In experiments on GdMnO3 (Pnma), a = 5.318, b = 5.866, c = 7.431 Å (orthorhombic distorted perovskite (Pbnm), single crystal, Pbnm setting, on the paper's own axes). With DFT-HSE06, we obtain for perovskite gadolinium manganite a lattice parameter along the a axis of 5.904 Å, a unit-cell edge length b of 7.389 Å and a lattice constant c of 5.329 Å.

Experimentally, HgGa2Se4 (I-4) has a band gap of 1.95 eV (single crystal, photoelectric measurements). With B3LYP, we obtain for defect chalcopyrite mercury gallium selenide a calculated band-gap energy of 1.9 eV.

With DFT-PBE, we obtain for TmPt2 (space group Fd-3m) (remark: 4f moments left out) a net spin moment of 0.0 Bohr magnetons per atom.

When NbRh3 (Pm-3m) is measured, the volume is 14.34 Å³/atom (diffraction). Calculations on L12 NbRh3 with r2SCAN+D4 yield a V/N of 14 Å³ per atom.

In the lab, NaSc(SeO3)2 (Pnma) shows a = 12.807, b = 5.465, c = 8.141 Å (298 K, diffraction, on the paper's own axes). With PBE+D3, we obtain for NaSc(SeO3)2 (space group Pnma) a lattice parameter along the a axis of 12.697 Å, a unit-cell edge length b of 5.528 Å and a lattice constant c of 8.191 Å.

Experimentally, TbVO4 (I41/amd) has a = 7.15, c = 6.31 Å (diffraction). With r2SCAN+D3, we obtain for zircon-type terbium vanadate a lattice parameter along the a axis of 7.135 Å and a lattice constant c of 6.281 Å.

In the lab, Rb2CuCl4 (Cmce) shows a volume of 28.70 Å³/atom (diffraction). Calculations on Rb2CuCl4 (rubidium tetrachlorocuprate) (space group Cmce) with rVV10 yield a V/N of 28 Å³ per atom.

Experimentally, TiCoSb (F-43m) has a longitudinal speed of sound of 5.699 km/s, a transverse speed of sound of 3.23 km/s (half-Heusler, ceramic) and a Debye temperature of 416 K (polycrystal, from elastic constants, from speeds of sound). With DFT-PBEsol, we obtain for half-Heusler TiCoSb (space group F-43m) a v_L of 5.89 km/s, a transverse sound velocity v_t of 3.27 km/s and a Debye temperature of 426 K.

Experiment gives BaTiSi3O9 (P-6c2) a bulk modulus of 117.9 GPa (benitoite, low-pressure hexagonal, single crystal, single-crystal X-ray diffraction compression). With RPBE, we obtain for BaTiSi3O9 (space group P-6c2) a K_0 of 99 GPa.

With PBE0, we obtain for antifluorite potassium telluride a calculated min. direct gap of 3.64 eV.

Measurements on SnSe (Fm-3m) find a volume of 27.27 Å³/atom (diffraction). Calculations on alpha-tin selenide with revPBE yield a V/N of 30 Å³ per atom.

With DFT (LDA), we obtain for Ca2CuO3 (space group Immm) an aggregate shear modulus of 75.8 GPa, an orientation-averaged Young's modulus of 192 GPa, a Poisson's ratio of a randomly oriented polycrystal of 0.267, a single-crystal elastic constant C11 of 202 GPa, a single-crystal elastic constant C12 of 45.9 GPa and a single-crystal elastic constant C13 of 59.0 GPa.

In the lab, SnP2S6 (R3) shows a band gap of 2.3 eV (layered rhombohedral R3, single crystal, UV-Vis-NIR transmission). Calculations on SnP2S6 (space group R3) (r2SCAN+rVV10 optimized structure) with PBEsol with ACBN0's U's yield a calculated band-gap energy of 1.7 eV.

As measured, Ca (Fm-3m) has a shear modulus of 7.9 GPa, a Young's modulus of 20 GPa (fcc), a Poisson's ratio of 0.31 (348 K), a C11 of 28 GPa and a C12 of 18 GPa. With r2SCANh, we obtain for fcc Ca (space group Fm-3m) an aggregate shear modulus of 10.1 GPa, an orientation-averaged Young's modulus of 25.5 GPa, a Poisson's ratio of a randomly oriented polycrystal of 0.259, a single-crystal elastic constant C11 of 23.3 GPa, a single-crystal elastic constant C12 of 14.8 GPa and a single-crystal elastic constant C13 of 14.8 GPa.

Experiment gives GaSn0.5Ge0.5S3 (Fdd2) a volume of 23.79 Å³/atom (298 K, diffraction). Calculations on ordered GaSn0.5Ge0.5S3 (space group Fdd2) with revPBE yield a V/N of 27 Å³ per atom.

As measured, Cd3As2 (I41/acd) has an optical gap of 0.08 eV (5 K, infrared reflectivity). Calculations on Cd3As2 (space group I41/acd) with revPBE+D3 yield a calculated band-gap energy of 0.0 eV.